Calculated properties

Calculations on NbZrCrN3 (P3m1, #156) with HSE06 yield a maximum local spin moment of 2.379 μ_B.

Calculations on Na4AuCuP2 (C2/m) with PBE yield a cell volume per atom of 20.8 Å3/atom.

Calculations on B2 CuZr (+0.5% axial strain in the [110] direction) with PBEsol yield a cell volume per atom of 16.8 Å3/atom.

Calculations on 21R-SiC (-1% axial strain in the [0001] direction) with MACE-MPA-0 (machine-learned potential) yield a strain energy per atom of 1.761 meV/atom and an axial stress under uniaxial loading (tensile positive) of -5.392 GPa.

Calculations on HgSnS3 (R-3) with PBE+D3(BJ) yield an enthalpy of formation of -0.42 eV per atom.

With PBEsol, we obtain for Pt a density of states N(E) averaged over approximately EF ± 0.2 eV of 1.777 states/eV per atom, an average Fermi velocity of 4.330 10⁵ m/s, a Hill shear modulus of 68.70 GPa, a Young's modulus (Voigt–Reuss–Hill average) of 191.2 GPa, a c11 of 364.1 GPa and a c12 of 256.8 GPa. In the lab, it shows a shear modulus of 61 GPa (fcc), a Young's modulus of 168 GPa (isotropic), a C11 of 346.7 GPa (fcc, 298 K) and a C12 of 251 GPa (fcc).

Calculations on HfGeO4 (P-4m2, #115) (using the HfTiO4 cell parameters) with HSE06 yield a calculated electronic band gap of 2.13 eV.

With PBEsol, we obtain for Sr6CGeO2 (Imm2, #44) a directionally averaged hole effective mass (harmonic mean) of 0.517 m_e.

With PBEsol, we obtain for ordered Ge0.2Si0.8C (I-4, #82) a density ρ of 3.827 g/cm^3, an average distance from each atom to its closest neighbor of 1.894 angstrom, a cell parameter a of 6.952 angstrom, a c lattice constant of 4.399 angstrom and a ⟨d⟩ from the Ge site to its 4 NNs of 1.972 angstrom.

Calculations on HfNbO4 (Pc) with SevenNet-l3i5 (machine-learned potential) yield a compression modulus of 186 GPa.

Calculations on spinel CdIn2O4 with MACE-MPA-0 (machine-learned potential) yield a cell volume per atom of 14.5 Å3/atom. Experimentally, it has a volume of 13.75 Å³/atom (diffraction).

With PBE0, we obtain for NaY2CuS4 (Cmcm, #63) (-0.75% axial strain in the [001] direction) a calculated Eg (direct) of 2.667 eV.

With PBEsol, we obtain for ScZrTaV (Pmm2) a cell parameter a of 3.358 angstrom, a b lattice parameter of 4.469 angstrom, a c lattice constant of 4.926 angstrom, a density ρ of 8.268 g/cm^3 and an average distance from each atom to its closest neighbor of 2.837 angstrom.

With GFN1-xTB (tight binding), we obtain for GeSi5 (P3m1, #156) (external pressure of 2 GPa) a softest optical mode frequency at q = 0 (negative if unstable) of 69.76 cm^-1.

Calculations on GeSi2N4 (P2_1/m, #11) (under biaxial strain of -1% in the (001) plane) with GFN1-xTB (tight binding) yield a cell volume per atom of 11.7 Å3/atom.

Calculations on ordered Hf0.5Zr0.5O2 (Pmmn, #59) with MACE-MPA-0+D3(BJ) (machine-learned potential) yield an enthalpy of formation of -3.66 eV per atom.

Calculations on CaF2 (Fm-3m) with WC yield a cell volume per atom of 13.2 Å3/atom. As measured, CaF2 (Fm-3m) has a volume of 13.50 Å³/atom (100 K, diffraction).

With HSE06@PBE, we obtain for Y2S2Te (I4/mmm) (at 2 GPa) a calculated electronic band gap of 1.36 eV.

With r2SCAN, we obtain for Ga2AlPAs2 (I-4m2) (+2% biaxial strain in the (001) plane) a cell volume per atom of 22.6 Å3/atom.

With LDA, we obtain for Ta3VO10 (Pm, #6) (external pressure of 9 GPa) (remark: doubtful) an average electron effective mass of 1.29 m_e.

Calculations on HfCrSb2 (P-3m1, #164) (under biaxial strain of +2% in the (0001) plane) with PBEsol yield a cell parameter a of 4.073 angstrom, a c lattice constant of 6.095 angstrom, a density ρ of 8.988 g/cm^3, an average distance from each atom to its closest neighbor of 2.756 angstrom, a smallest first-neighbour distance of hafnium of 2.908 angstrom and a longest Hf bond length in the first coordination shell of 3.047 angstrom.

Calculations on In2ScAlO6 (I4/m) (at 4 GPa) with PBEsol yield a cell volume per atom of 10.8 Å3/atom.

Calculations on NiAs-type CrAs (P6_3/mmc, #194) with PBEsol yield a density of states N(E) averaged over approximately EF ± 0.2 eV of 0.604 states/eV per atom, an average Fermi velocity of 3.829 10⁵ m/s, a spin polarization near the Fermi level of 23.07 % and a maximum local spin moment of 2.216 μ_B. In experiments on CrAs (MnP type, Pnma), the ordered moment is 1.67 μB (for Cr, double-helix order).

Calculations on spherocobaltite (CoCO3) with r2SCAN yield a cell volume per atom of 9.3 Å3/atom. In the lab, CoCO3 (R-3c) shows a volume of 9.37 Å³/atom (diffraction).